hexagonal cadmium telluride (space group P6₃mc, #186) by PBEsol => volume 33.9 Å³ per atom [experiment: CdTe (F-43m): volume = 34.01 Å³/atom (diffraction)]
wurtzite magnesium oxide, +1.6% uniaxial strain along [11-20] by GW (G₀W₀@PBE) => calculated band gap 5.50 eV [experiment: unstrained MgO (Fm-3m): band gap = 7.8 eV (direct)]
ZrTiSnS6, sheet, on the lattice of ZrTiSnSe6 by LDA (remark: doubtful) => electron affinity 5.84 eV
tetragonal NaGa₄ (space group I4/mmm, #139) by PBE => volume 21.1 Å³ per atom [experiment: volume = 20.17 Å³/atom (diffraction)]
tetragonal CoPtSi₄ (space group P4/mmm, #123) by PET-OMat-S (machine-learned potential) => shear modulus (Hill average) 46.72 GPa, Young's modulus (Hill average) 127.0 GPa, elastic constant C11 234.9 GPa, elastic constant C12 82.63 GPa, elastic constant C13 129.8 GPa, elastic constant C33 203.6 GPa
tetragonal NbMn₁₀Bi₅ (space group I422, #97) by PBE => formation energy 0.48 eV per atom
tetragonal Pb₂HfSnO₆ (space group I4mm, #107) by PBE => calculated smallest direct gap 2.754 eV
Na2ZnBr4 (space group Pnma), -2.25% biaxial strain in the (001) plane, other dimensions held by PET-OMat-S (machine-learned potential) => energy relative to the unstrained cell 2.930 meV/atom, mean in-plane stress, positive in tension -0.701 GPa
rocksalt lutetium monosulfide by r2SCAN+D3(BJ) => volume 18.9 Å³ per atom [experiment: volume = 19.12 Å³/atom (diffraction)]
tetragonal BaSrZr₂O₆ (space group P4/mmm, #123) by HSE06@PBE => calculated band gap 5.07 eV
Zn2SnSiO6 (space group R3) by r2SCAN+rVV10 => calculated smallest direct gap 2.846 eV
AgInAsCl (space group I212121), -1.5% biaxial strain in the (001) plane by LDA => volume 25.6 Å³ per atom
trigonal TiSn₃S₃Se₅ (space group P3m1, #156), +1% biaxial strain in the (0001) plane by PBE+D3(BJ) => volume 23.6 Å³ per atom
monoclinic In₂GaAlP₄ (space group Cm, #8), -1% biaxial strain in the (001) plane by r2SCAN => volume 22.6 Å³ per atom
orthorhombic TiPtAl₂ (space group Pmc2₁, #26) by PBEsol => lattice constant a 4.484 Å, lattice constant b 5.501 Å, lattice constant c 4.892 Å, density 8.171 g/cm³, mean distance to the nearest neighbour 2.663 Å
Rb4PtPdC4 (space group P-3m1), -1.5% biaxial strain in the (0001) plane by PET-MAD-S 1.6 (machine-learned potential) => volume 25.2 Å³ per atom
rhombohedral Hf₃Ge₃N₈ (space group R-3m, #166) by MACE-MPA-0 (machine-learned potential) => elastic constant C44 85.17 GPa, Poisson's ratio (Hill average) 0.276, longitudinal speed of sound in a polycrystal 6.441 km/s, transverse speed of sound in a polycrystal 3.584 km/s, elastic Debye temperature 520.9 K
Sn2CGe (space group Cm) by PET-MAD-S 1.6 (machine-learned potential) => lowest optical phonon at the zone centre (negative if imaginary) 38.69 cm⁻¹
IrNi3Si4 (space group Pm), -1% biaxial strain in the (100) plane by GFN1-xTB (tight binding) (remark: doubtful: it relaxed to a cell whose proportions differ from the given one's by over 8%) => energy relative to the unstrained cell 0.987 meV/atom, mean in-plane stress, positive in tension -1.366 GPa
hexagonal NaAuTe (space group P6₃/mmc, #194), +1% uniaxial strain along [0001] by vdW-DF (remark: without LO-TO splitting) => highest zone-center phonon frequency 163 cm⁻¹
monoclinic HfWTe₄ (space group P2/m, #10) by rev-vdW-DF2 => density of states within about 0.2 eV of the Fermi level 0.622 states/eV per atom
orthorhombic MoMnO₄ (space group Cmmm, #65) by PBEsol => net magnetic moment 0.40 μB per atom
monoclinic ReMoS₂Se₂ (space group Pm, #6) by PBE+D3(BJ) => mean distance from the Re site to its 6 nearest neighbours 2.463 Å
rhombohedral Cs₂SnBr₃I₃ (space group R3m, #160), +1% biaxial strain in the (11-20) plane by r2SCAN => hole mass (harmonic mean over directions) 0.835 m_e, energy relative to the unstrained cell 0.433 meV/atom, mean in-plane stress, positive in tension 0.198 GPa
KLiBi2O6 (space group R3) by PBEsol => mean electron effective mass 0.98 electron masses
rhombohedral LiVTe₂ (space group R-3m, #166) by PBEsol => formation energy -0.50 eV per atom
tetragonal ruthenium sesquisilicide, +1.5% biaxial strain in the (001) plane by SevenNet-l3i5 (machine-learned potential) => energy relative to the unstrained cell 5.908 meV/atom, mean in-plane stress, positive in tension 4.550 GPa
orthorhombic Y₂AlN₃ (space group Immm, #71) by r2SCAN => transverse speed of sound in a polycrystal 4.248 km/s, elastic Debye temperature 602.8 K
rhombohedral Zn₂Sn₂C₃ (space group R3m, #160), on the lattice of Cd2Sn2C3 by PBEsol => density of states within about 0.2 eV of the Fermi level 0.167 states/eV per atom
10H-zinc sulphide, at 1.5 GPa by PBE => mean electron effective mass 0.17 electron masses [experiment: ZnS (phase not stated) at ambient pressure: electron mass = 0.28 m_e (300 K)]
rhombohedral CrWN₂ (space group R-3m, #166) by LDA (remark: not the ground state) => density of states within about 0.2 eV of the Fermi level 0.723 states/eV per atom, mean Fermi velocity 3.553 10⁵ m/s, spin polarisation near the Fermi level 39.87 %, largest spin moment on one atom 2.396 μB
PdAuSn8 (space group C222), +1.6% uniaxial strain along [010] by vdW-DF-C09 (remark: doubtful) => density of states within about 0.2 eV of the Fermi level 0.421 states/eV per atom